Simulation summary

Formula, Space group, expt., Theory, Volume per atom [Å³/atom]
CaCu4Al, Cmmm, -, BEEF-vdW, 16.3
TlAg4Te3, P4/mmm, -, DFT-r2SCAN, 27.1
GaAlTe2, I4cm, -, r2SCAN+D4, 29.4
Y2CuAl3, P3m1, -, DFT (LDA), 19.5
Ge2BrF3, P-3m1, -, r2SCAN+rVV10, 18.5
Hf6PbSn, Pm-3, -, DFT-r2SCAN, 21.9
Cu3AlO2, P-3m1, -, rev-vdW-DF2, 10.8
ZrNiP, Pnma, -, DFT-PBEsol, 13.8
Li3RhAl2, P4/mmm, -, DFT-r2SCAN, 15.9
GaSe, P-6m2, volume = 24.14 Å³/atom (diffraction), r2SCAN+D4, 24.6
CsRbCd2F6, P4/mmm, -, r2SCAN+rVV10, 17.3
arsenolite (As4O6), Fd-3m, volume = 16.98 Å³/atom (diffraction), r2SCAN+D4, 16.6